Calculated properties

## Ga2In2As3Sb (Cm, no. 8)
GGA-PBE results
a-axis lattice constant: 14.21 angstrom
unit-cell edge length b: 4.289 angstrom
c-axis length: 7.493 angstrom
crystal density: 5.282 g/cm3
average nearest-neighbor distance: 2.574 angstrom
conventional unit-cell parameter β: 99.95 degrees

## SnSiO4 (Pc, no. 7)
r2SCAN meta-GGA results
a-axis lattice constant: 5.237 angstrom
unit-cell edge length b: 5.304 angstrom
c-axis length: 9.076 angstrom
crystal density: 3.400 g/cm3
average nearest-neighbor distance: 1.677 angstrom
conventional unit-cell parameter β: 125.2 degrees

## cubic perovskite NbSrO3 (Pm-3m, no. 221)
GGA-PBEsol results
a-axis lattice constant: 4.019 angstrom
crystal density: 5.846 g/cm3
average nearest-neighbor distance: 2.176 angstrom
smallest first-neighbour distance of oxygen: 2.009 angstrom
longest O–neighbour distance in the first coordination sphere: 2.009 angstrom
experiment: a = 4.02 Å (cubic perovskite)

## SbVS4 (P-6m2, no. 187), treated as non-magnetic
PBE+D3(BJ) results
a-axis lattice constant: 3.353 angstrom
c-axis length: 11.63 angstrom
crystal density: 4.415 g/cm3
average nearest-neighbor distance: 2.501 angstrom

## Mn2Li4O5 (Fddd, no. 70)
PBE+U results
a-axis lattice constant: 5.649 angstrom
unit-cell edge length b: 8.907 angstrom
c-axis length: 17.58 angstrom

## SrLi4Se2I2 (P4/mmm, no. 123), under uniaxial strain of +2% in the [110] direction
GGA-PBEsol results
a-axis lattice constant: 4.724 angstrom
c-axis length: 11.16 angstrom
crystal density: 3.514 g/cm3
average nearest-neighbor distance: 2.684 angstrom
smallest first-neighbour distance of selenium: 2.482 angstrom
longest Se–neighbour distance in the first coordination sphere: 2.482 angstrom

## Nb2ZrHfN4 (Pmmm, no. 47), +0.75% (100) biaxial strain
GGA-PBE results
a-axis lattice constant: 3.151 angstrom
unit-cell edge length b: 4.528 angstrom
c-axis length: 6.412 angstrom
crystal density: 9.285 g/cm3
average nearest-neighbor distance: 2.238 angstrom
smallest first-neighbour distance of zirconium: 2.264 angstrom

## cadmium germanium arsenide (Aem2, no. 39), +0.8% (100) biaxial strain
r2SCAN meta-GGA results
a-axis lattice constant: 8.381 angstrom
unit-cell edge length b: 8.450 angstrom
c-axis length: 11.65 angstrom
crystal density: 5.393 g/cm3
average nearest-neighbor distance: 2.474 angstrom
smallest first-neighbour distance of cadmium: 2.606 angstrom
experiment: unstrained CdGeAs2 (chalcopyrite, I-42d): density = 5.6 g/cm³ (pycnometric)

## HfSiS (P4/nmm, no. 129), +1% (001) biaxial strain
GGA-PBEsol results
a-axis lattice constant: 3.538 angstrom
c-axis length: 7.867 angstrom
crystal density: 8.049 g/cm3
average nearest-neighbor distance: 2.598 angstrom
smallest first-neighbour distance of hafnium: 2.647 angstrom
longest Hf–neighbour distance in the first coordination sphere: 2.770 angstrom
experiment: unstrained HfSiS (P4/nmm): a = 3.52, c = 8 Å (diffraction)

## ScSbTe3 (Immm), at 4 GPa
GGA-PBE results
a-axis lattice constant: 4.102 angstrom
unit-cell edge length b: 6.064 angstrom
c-axis length: 22.89 angstrom
crystal density: 6.412 g/cm3
average nearest-neighbor distance: 2.925 angstrom

## BaB2VO6 (R-3)
PBE+U results
a-axis lattice constant: 5.050 angstrom
c-axis length: 16.74 angstrom

## Ru4NbTa3 (I4/mmm, no. 139), under uniaxial strain of +3.6% in the [001] direction
GGA-PBE results
a-axis lattice constant: 4.282 angstrom
c-axis length: 14.17 angstrom
crystal density: 13.29 g/cm3
average nearest-neighbor distance: 2.741 angstrom
smallest first-neighbour distance of ruthenium: 2.702 angstrom
longest Ru–neighbour distance in the first coordination sphere: 3.306 angstrom

## Mn2Hf (P63/mmc, no. 194), +1% (11-20) biaxial strain
DFT-LDA results
a-axis lattice constant: 4.800 angstrom
c-axis length: 8.032 angstrom
crystal density: 12.09 g/cm3
average nearest-neighbor distance: 2.494 angstrom
smallest first-neighbour distance of hafnium: 2.782 angstrom
longest Hf–neighbour distance in the first coordination sphere: 2.992 angstrom
experiment: unstrained Mn2Hf (MgZn2 type, P63/mmc): a = 4.995, c = 8.213 Å (X-ray powder diffraction)

## Ni2PdIrSi4 (Pm, no. 6)
GGA-PBEsol results
a-axis lattice constant: 5.257 angstrom
unit-cell edge length b: 3.401 angstrom
c-axis length: 5.897 angstrom
crystal density: 8.320 g/cm3
average nearest-neighbor distance: 2.330 angstrom
conventional unit-cell parameter β: 90.27 degrees

## Sn3GeSi2N8 (Pm, no. 6), +1% (100) biaxial strain
GGA-PBE results
a-axis lattice constant: 8.314 angstrom
unit-cell edge length b: 3.239 angstrom
c-axis length: 8.477 angstrom
crystal density: 5.000 g/cm3
average nearest-neighbor distance: 1.857 angstrom
smallest first-neighbour distance of tin: 1.988 angstrom

## NiZnMn4O8 (C2/m)
PBE+U results
a-axis lattice constant: 20.11 angstrom
unit-cell edge length b: 6.290 angstrom
c-axis length: 5.146 angstrom
conventional unit-cell parameter β: 100.5 degrees